Calculated properties

Calculations on ordered Sn0.25Ge0.75C2 (P3m1) with PBEsol (remark: without LO-TO splitting) yield a maximum zone-center phonon frequency (no LO-TO splitting) of 1170 1/cm.
Calculations on ordered In0.375Ga0.625P0.25As0.75 (R3m) (+1.6% (0001) biaxial strain) with HSE06 yield a calculated band gap E_g of 0.6 eV.
Calculations on ordered Mg0.5Cd0.25Zn0.25Te0.25Se0.75 (Pmm2) with r2SCAN yield a CBM effective mass of 0.17 m_0.
With PET-OMat-S (machine-learned potential), we obtain for Pb5S4Te (R-3m) (+1% biaxial strain in the (11-20) plane) a lowest ω_opt(Γ) (< 0 if imaginary) of -32.82 1/cm.
With AM05, we obtain for copper monosulfide (CuS) (P6_3mc) (+1.2% (0001) biaxial strain) a DOS within ~0.4 eV of E_F of 0.802 states/eV per atom.
With r2SCAN, we obtain for SrTe2 (C2/c) a calculated direct band gap of 0.518 eV.
Calculations on calcium zirconium oxide (CaZrO3) (R-3) with r²SCAN+rVV10 yield an atomic volume of 14 A^3/atom. In the lab, CaZrO3 (Pm-3m) shows a volume of 12.99 Å³/atom (diffraction).
Calculations on HfPd2Ag (I4/mmm) with r2SCAN yield an atomic volume of 16 A^3/atom.
With HSE06+D3(BJ), we obtain for IrSnSe4 (C2/m) (-0.8% (100) biaxial strain) a calculated band gap E_g of 0.0 eV.
With PBEsol+D3(BJ), we obtain for BaCaGeBi (Pmmm) a DOS within ~0.2 eV of E_F of 0.542 states/eV per atom and a mean carrier speed at the Fermi energy of 6.892 10⁵ m/s.
With MACE-MPA-0 (machine-learned potential), we obtain for MgTi5Al2 (Cmmm) an enthalpy of formation of -0.2 eV atom⁻¹.
Calculations on Na2LiGaI4 (I4/mmm) with r2SCAN yield an enthalpy of formation of -1.3 eV atom⁻¹.